Calculated properties

M-type GdTaO4 [C2/c], (010) surface by r2SCAN meta-GGA → surface energy 0.78 J/m2
chalcopyrite LiInSe2 [I-42d], (110) surface by r2SCAN meta-GGA → surface energy 0.46 J/m2
(10-14) LiVF<sub>3</sub> surface [R3c, No. 161] by r2SCAN+U (remark: may be polar) → surface energy 1.00 J/m2
ordered InTe<sub>0.5</sub>Se<sub>0.5</sub> [P-6m2, No. 187] by strained cells' stresses (r2SCAN+rVV10) → longitudinal modulus, as AMSET was given it 45 GPa
βII-Li<sub>2</sub>FeSiO<sub>4</sub> by r2SCAN+U, with HSE06's ε∞ → static permittivity 6.7
Bi<sub>2</sub>SnSe<sub>4</sub> [R-3m, No. 166] by HSE06 hybrid DFT → theoretical least direct gap 0.61 eV
Rb3NaTe2 [Ibam] by G0W0@r2SCAN, with spin-orbit coupling where it matters, at 300 K → density-of-states mass of the holes by G0W0 10.76 mₑ
BaIrGa<sub>3</sub> [Imma, No. 74] by r2SCAN meta-GGA → energy of formation -0.59 eV/atom
La3AsO7 [Cmcm] by HSE06 hybrid DFT → net moment 0.00 μB/atom
ZnFe<sub>2</sub>Sb<sub>2</sub>O<sub>8</sub>(OH)<sub>2</sub> [P2<sub>1</sub>/c, No. 14] by HSE06, on the structure from r2SCAN+U, of the electrons alone, at long wavelengths → refractive index in HSE06 1.967, birefringence in HSE06 0.045
(100) Li<sub>2</sub>SiO<sub>3</sub> surface [Cmc2<sub>1</sub>, No. 36] by r2SCAN meta-GGA → ionization energy 6.18 eV
Ti<sub>5</sub>O<sub>2</sub> [C2/m, No. 12], spin-orbit: if heavy by phonons alone in r2SCAN, at 300 K → phonon-limited resistivity at 300 K in r2SCAN, with any correction for spin-orbit coupling 62.77 μΩ cm, mean free path of electrons at 300 K in r2SCAN, with any correction for spin-orbit coupling 3.5 nm
ZnTe [F-43m, No. 216], temperature: 300 by Boltzmann equation in PET-MAD, on a structure that the potential relaxed and DFT didn't → share of the lattice thermal conductivity that is tunnelling between modes at 300 K by the Boltzmann equation in a learned potential 0.98 %, share of the heat-carrying phonons' scattering that is by four-phonon collisions at 300 K by the Boltzmann equation in a learned potential 23.9 %, free path beyond which half of the heat is carried at 300 K by the Boltzmann equation in a learned potential 763.2 nm, lattice thermal conductivity along a at 300 K by the Boltzmann equation in a learned potential 28.24 W/(m K), lattice thermal conductivity along b at 300 K by the Boltzmann equation in a learned potential 28.24 W/(m K), lattice thermal conductivity along c at 300 K by the Boltzmann equation in a learned potential 28.24 W/(m K); vs observed: thermal conductivity = 18 W/(m K) (300 K)
(101) SmPtGa surface [Pnma, No. 62] by r2SCAN meta-GGA → surface energy 1.13 J/m2
SrLa<sub>2</sub>O<sub>4</sub> [Cmce, No. 64] by HSE06 hybrid DFT → theoretical band gap 4.19 eV
Na<sub>2</sub>TeO<sub>3</sub> [P2<sub>1</sub>/c, No. 14] by r2SCAN meta-GGA → shear modulus 26 GPa, Young's modulus 64 GPa
ScFeAl [Cmcm] by r2SCAN meta-GGA → ratio of the second-greatest to the greatest of the three principal plasma energies 0.91, share of sunlight that a flat surface absorbs 42 %, transmittance of daylight through a film 10 nm thick 28 %, plasmonic quality −ε1/ε2 at 633 nm 0.17, reflectance at 633 nm 56 %, contrast of the reflectance between polarisations at 633 nm 7 points
(001) La<sub>3</sub>Sb<sub>2</sub>O surface [Pnma, No. 62] by r2SCAN+rVV10 → surface energy 0.83 J/m2
MnGeO3 [C2/c] by r2SCAN+U → shear modulus 51 GPa, Young's modulus 133 GPa
ordered Ga<sub>0.2</sub>Al<sub>0.8</sub>Sb [I-4, No. 82] by HSE06 hybrid DFT → theoretical least direct gap 2.01 eV; vs observed: Ga0.2Al0.8Sb (alloy, F-43m): band gap = 1.49 eV (300 K, cast ingot, p-type 8.6e17 to 2.8e18 cm-3, optical)
Sc<sub>3</sub>Ti<sub>2</sub>Si<sub>3</sub> [P6<sub>3</sub>/mcm, No. 193] by r2SCAN meta-GGA (remark: the magnetic order is undecided) → net moment 0.26 μB/atom
GaGeI [Cmcm, No. 63] by HSE06 hybrid DFT → least vertical distance from the electrons' band to the next, near its edge, in HSE06, up to 5 eV 0.00 eV
Y<sub>3</sub>Pd<sub>2</sub>Si<sub>3</sub> [Cmcm, No. 63] by r2SCAN, for the best-conducting or the mean polarisation (remark: above a zero of ε1 at 0.92 eV that is too damped to count) → energy of the lowest plasmon for the best-conducting or the mean polarisation 15.27 eV
Ga<sub>2</sub>Te<sub>5</sub> [I4/m, No. 87] by r2SCAN+rVV10 → lattice thermal conductivity along a at 300 K by the Boltzmann equation in r2SCAN 2.54 W/(m K), lattice thermal conductivity along b at 300 K by the Boltzmann equation in r2SCAN 2.54 W/(m K), lattice thermal conductivity along c at 300 K by the Boltzmann equation in r2SCAN 4.28 W/(m K), free path beyond which half of the heat is carried at 300 K by the Boltzmann equation in r2SCAN 55.5 nm, mean lattice thermal conductivity with one isotope of each element at 300 K by the Boltzmann equation in r2SCAN 3.18 W/(m K), share of the heat-carrying phonons' scattering that is by four-phonon collisions at 300 K by the Boltzmann equation in r2SCAN 7.3 %
ordered ZnSiAs<sub>0.5</sub>P<sub>1.5</sub> [C2, No. 5] by r2SCAN meta-GGA → lattice thermal conductivity along a at 300 K by the Boltzmann equation in r2SCAN 23.65 W/(m K), lattice thermal conductivity along b at 300 K by the Boltzmann equation in r2SCAN 20.55 W/(m K), lattice thermal conductivity along c at 300 K by the Boltzmann equation in r2SCAN 24.73 W/(m K), free path beyond which half of the heat is carried at 300 K by the Boltzmann equation in r2SCAN 432.5 nm, mean lattice thermal conductivity with one isotope of each element at 300 K by the Boltzmann equation in r2SCAN 23.89 W/(m K), share of the heat-carrying phonons' scattering that is by four-phonon collisions at 300 K by the Boltzmann equation in r2SCAN 5.5 %
Cu2In2TeS3 [C2] by HSE06 hybrid DFT → theoretical band gap 1.16 eV
CuAlTe2 [I-42d] by Boltzmann equation in the hybrid HSE06 → share of the lattice thermal conductivity that is tunnelling between modes at 300 K by the Boltzmann equation in HSE06 1.24 %, ratio of the best direction's lattice thermal conductivity to the worst's at 300 K by the Boltzmann equation in HSE06 1.02, lattice thermal conductivity in its worst direction at 300 K by the Boltzmann equation in HSE06 8.34 W/(m K), mean width of the phonons, as a share of their frequency, at 300 K by the Boltzmann equation in HSE06 1.09 %, mean lattice thermal conductivity in HSE06 at 300 K 8.39 W/(m K); vs observed: thermal conductivity = 0.032 W/(cm K) (chalcopyrite)
La<sub>2</sub>CoSb<sub>4</sub> [P-4m2, No. 115] by r2SCAN meta-GGA → energy of formation -0.85 eV/atom
Hf<sub>3</sub>SnO<sub>8</sub> [P1, No. 1] by r2SCAN meta-GGA → electronic permittivity by r2SCAN 4.46
Zn4TeSe3 [R3m] by r2SCAN+rVV10 → density 5.46 g/cm³, energy above competing phases 23 meV/atom, cohesive energy 2.90 eV/atom
Mg2GeSiN4 [Pmn21] by r2SCANh → energy of formation -1.01 eV/atom
Tb<sub>2</sub>MgNi<sub>2</sub> [P4/mbm, No. 127] by r2SCAN+rVV10 → density 7.71 g/cm³, energy above competing phases 6 meV/atom, states at Fermi level 0.72 per eV per atom